Ge1 In1 Sb1 Se1 (P3m1) | TPSSh | calculated smallest valence-to-conduction band gap at the same k-point: 0.758 eV
Pt₂Al₃ intermetallic (I4/mmm) | HSE06 hybrid DFT | lowest optical-branch frequency at the BZ center (negative for an imaginary mode): 77.68 cm-1
As1 Ca1 P1 Si1 (I2₁2₁2₁) | LAK | calculated band gap Eg: 1.68 eV
CaGeTeSe (P2/m) | r2SCAN meta-GGA | volume: 27.4 Å³/atom
PbMg₂H₆ (lead magnesium hydride) (P4/mmm) | LAK | volume: 12.9 Å³/atom
V₅Ru intermetallic (Cmmm), (100) plane strained biaxially by -0.75% | r2SCAN meta-GGA | volume: 13.1 Å³/atom
Ag1 Al1 O1 S3 Zn2 (Cm) | DFT (PBEsol) (remark: doubtful) | direction-averaged hole mass mh (harmonic mean): 0.891 m₀
corundum-type In₂S₃, (112̄0) plane strained biaxially by -2% | MACE-MPA-0 (machine-learned potential) | volume: 22.2 Å³/atom; vs lab value: unstrained In2S3 (R-3c): volume = 21.83 Å³/atom (diffraction)
B7N4P3 (I-4m2) | DFT-LDA | conduction-band effective mass: 0.36 m₀
Al1 Ga3 P2 Sb2 (Cmm2) | HSE06 hybrid DFT | volume: 24.5 Å³/atom
CsBi2F7 (Cmmm), +0.75% uniaxial strain along [001] | PET-MAD-S 1.6 (machine-learned potential) | volume: 19.8 Å³/atom
RbAg₂RhF₆ (rubidium silver rhodium fluoride) (R3̄), (112̄0) plane strained biaxially by +1.6% | HSE06 hybrid DFT | calculated smallest valence-to-conduction band gap at the same k-point: 3.794 eV